Ta-W-Co compound Ta3W2Co (P4/mmm) by HSE06 hybrid DFT -> K0 250 GPa
Ga2Fr2As2O (C2/m) by BEEF-vdW -> heat of formation -0.80 eV atom⁻¹
Mg3ZnSi2O8 (Cm) by rigid-ion Morse (force field) -> Γ-point frequency of the computational cell's topmost phonon branch 880.8 cm^-1
Ti2Pb (P63/mmc) by HSE06 hybrid DFT -> calculated Eg 0.00 eV
Li-Zr-Ir-Pb compound LiZrIrPb (F-43m) by PET-MAD-S 1.6 (machine-learned potential) -> Voigt–Reuss–Hill shear modulus 42.19 GPa, VRH-averaged elastic modulus E 114.0 GPa, elastic constant C11 159.5 GPa, elastic constant C12 111.4 GPa, elastic constant C44 61.38 GPa, Poisson's ratio (Hill) 0.351
MgNb2O6 (magnesium niobate) (C2/m) by DD-RSH-CAM -> calculated minimum direct band gap 6.916 eV; vs experiment: MgNb2O6 (Pbcn): optical gap 4.2 eV (single crystal, 15 K, optical absorption edge)
Na2GeBr4 (Cmmm) by r2SCAN meta-GGA -> heat of formation -1.38 eV atom⁻¹
VWCN (P3m1) by rev-vdW-DF2 -> DOS near EF (about ±0.2 eV) 0.219 states/eV per atom, mean Fermi velocity ⟨vF⟩ 2.682 10⁵ m/s
wurtzite GaP (P63mc), -1.5% biaxial strain in the (10-10) plane by r2SCAN+D3(BJ)-ATM -> mean atomic volume 19.6 Å³ per atom; vs experiment: unstrained GaP (F-43m): volume 20.24 Å³/atom (diffraction)
La-Pd-Cu-Zn compound La2PdCuZn4 (Amm2) by DFT (PBEsol) -> elastic-constant Debye temperature TD 243.0 K
Al3Ga2As5 (R3m) by r2SCAN meta-GGA -> K0 75 GPa
GaSbSe4 (P-42c) by r2SCAN+D3(BJ) -> heat of formation -0.29 eV atom⁻¹
Co2YSiSb (I4mm) by WC -> DOS near EF (about ±0.2 eV) 0.602 states/eV per atom, near-EF spin polarization 24.92 %, maximum site-projected spin moment 0.573 μB
Hf2TiInC (hafnium titanium indium carbide) (P4/mmm) by SCAN -> mean atomic volume 16.9 Å³ per atom
Ru5Ga (Cmmm) by DFT (PBEsol) -> calculated density 11.73 g/cm^3, average nearest-neighbour interatomic distance 2.601 Å, a 3.746 Å, length of lattice vector c 3.769 Å, mean first-shell distance ⟨R⟩ for the Ru site 2.801 Å
BaLa2ZnSe5 (I4/mcm) by DFT (PBEsol) -> calculated Eg 0.80 eV